1. monoclinic Te₇O₁₂F₄ in C2/c, #15: r2SCAN+rVV10 mean atomic volume 15.0 Å³ per atom
2. rocksalt ScAs in Fm-3m, #225: r2SCAN meta-GGA mean atomic volume 20.5 Å³ per atom [expt.: volume 20.39 Å³/atom (diffraction)]
3. NaGeBr3 in R3c: r2SCAN+rVV10, for one domain at 0 K abs(d33) 37.5 pC/N
4. Ba(SCN)2 in C2/c: r2SCAN meta-GGA ΔHf -0.59 eV atom⁻¹
5. Li8Zr5S14 in C2/m: r2SCAN meta-GGA mean atomic volume 18.5 Å³ per atom
6. monoclinic Hg₃GeF₆ in P2/m, #10: HSE06 hybrid DFT theoretical min. direct gap 1.79 eV
7. rhombohedral Pr₂MgAu₄Hg₃ in R-3m, #166: r2SCAN meta-GGA mean atomic volume 23.0 Å³ per atom
8. tetragonal Nb₄FeBe in P4/mcc, #124: r2SCAN meta-GGA density 7.81 g/cm^3, cohesive energy Ec 5.70 eV atom⁻¹, DOS(EF) 0.914 per eV per atom
9. tetragonal ScIrPd₂H₂ in I4/mmm, #139: DFT (PBEsol) net spin moment 0.00 μ_B/atom
10. Li4ZnO3 in I-4m2: r2SCAN+rVV10 density 3.29 g/cm^3, formation energy with respect to competing phases 46 meV per atom, cohesive energy Ec 3.98 eV atom⁻¹
11. cubic PtZnGe in F-43m, #216: r2SCAN meta-GGA solar absorptance αs (flat surface) 25 %, negative of the ratio of the real to the imaginary part of the permittivity at 633 nm 2.38, power reflection coefficient at 633 nm 82 %, T_vis (daylight, 10 nm thick film) 54 %
12. hexagonal Li₂PdPt in P-6m2, #187: optB86b-vdW mean atomic volume 13.7 Å³ per atom
13. Ca2IrH5 in I4mm: r2SCAN meta-GGA highest piezoelectric coupling k² for thickness-longitudinal vibration 0.4 %, maximum longitudinal piezoelectric strain coefficient 2.4 pC/N, piezoelectric coefficient e33 along the direction of its maximum 0.24 C/m², maximum effective transverse piezoelectric coefficient e31,f 0.12 C/m², piezoelectric voltage coefficient g33 along the direction of its maximum 20.3 mV m/N, maximum energy harvesting figure of merit e31,f²/ε 0.1 GPa
14. hexagonal SiC in P-6m2, #187: r2SCAN+rVV10 mean atomic volume 10.5 Å³ per atom [expt.: SiC (R3m): volume 10.33 Å³/atom (diffraction)]
15. tetragonal BaBiH in I4/mmm, #139: r2SCAN+rVV10 net spin moment 0.00 μ_B/atom
16. ErSi in Cmcm: r2SCAN meta-GGA frequency of the highest optical mode at q = 0 neglecting LO–TO splitting 350 cm⁻¹, min. optical phonon freq. 115 cm⁻¹, RMS phonon frequency 214 cm⁻¹
17. hexagonal SrAu₅ in P6/mmm, #191: r2SCAN meta-GGA frequency of the highest optical mode at q = 0 neglecting LO–TO splitting 171 cm⁻¹, min. optical phonon freq. 42 cm⁻¹, frequency of Sr vibrating in phase with its periodic images 87 cm⁻¹
18. rhombohedral NaSnP in R3m, #160: r2SCAN+rVV10 ΔHf -0.37 eV atom⁻¹
19. LiCdSb3O6 in R3: r2SCAN meta-GGA net spin moment 0.00 μ_B/atom
20. triclinic Hg₇Sb₂OF₁₄ in P1, #1, nonmagnetic calculation: r2SCAN meta-GGA mean atomic volume 20.6 Å³ per atom
21. trigonal SmMgCuAs₂ in P3m1, #156, temperature: 300: Boltzmann equation in PET-OMat, on a structure that the potential relaxed and DFT didn't relative coherence contribution to the lattice thermal conductivity at 300 K (BTE, machine-learned potential) 4 %, τ_4ph⁻¹/τ_tot⁻¹ for heat-carrying phonons at T = 300 K (machine-learned potential, Boltzmann equation) 7 %, Λ50 at 300 K (phonon BTE, MLIP) 30.1 nm
22. tetragonal KAg₂NbS₄ in I-42m, #121: DFT (PBE) ΔHf -0.71 eV atom⁻¹
23. triclinic K₂Li₃LuO₄ in P-1, #2: r2SCAN meta-GGA density 4.08 g/cm^3, formation energy with respect to competing phases 64 meV per atom, cohesive energy Ec 4.42 eV atom⁻¹
24. elpasolite K₂LiAlF₆: BSE on r2SCAN linear dichroism in Li K-edge XAS 0.000 Mb, E_CBM − E_peak for the first Li K-edge XANES peak (BSE) 1.4 eV
25. tetragonal KTlF₂ in P4/mmm, #123: optB86b-vdW net spin moment 0.00 μ_B/atom
26. NaNbSiO5 in Cc: HSE06 hybrid DFT theoretical min. direct gap 4.90 eV
27. cubic CsKF₂ in Fm-3m, #225: r2SCAN+rVV10 min. optical phonon freq. 110 cm⁻¹, wavenumber span over which the real part of the dielectric function ε1 is negative, within 30 to 330 cm⁻¹ 152 cm⁻¹
28. monoclinic Sb₂SiS₃F₄ in C2, #5: an independent-particle absorption spectrum (r2SCAN+rVV10, shifted to HSE06's gap) 589 nm birefringence 0.303, real part of the complex refractive index at 589 nm 2.16, theoretical absorption onset relative to the band gap 0.32 eV
29. Ca2H2Br in P-3m1: DFT-LDA mean atomic volume 17.0 Å³ per atom
30. orthorhombic CsAuTe in Pmma, #51, temperature: 600, doping: 20: r2SCAN meta-GGA transport effective mass of electrons for n = 10²⁰ cm⁻³ at 600 K 0.38 m_e, n-type Nv*K* at 600 K and a carrier density of 10²⁰ cm⁻³ 1.2, peak thermoelectric power factor (PF) for electrons along the most favorable axis at 600 K with a constant relaxation time of 10 fs 17.8 μW/(cm K²), hole conductivity effective mass m*c (p = 10²⁰ cm⁻³, T = 600 K) 1.08 m_e, complexity factor Nv*K* at a hole doping level of 10²⁰ cm⁻³ and T = 600 K 1.0, best-axis power factor S²σ at optimal hole doping at 600 K for a relaxation time of 10 fs 25.4 μW/(cm K²)
31. monoclinic MoO₂(TeO₃) in P2₁, #4: r2SCAN+rVV10 density 5.15 g/cm^3, formation energy with respect to competing phases 23 meV per atom, cohesive energy Ec 4.91 eV atom⁻¹
32. rhombohedral Mn₂SeS in R-3m, #166: r2SCAN meta-GGA mean atomic volume 18.5 Å³ per atom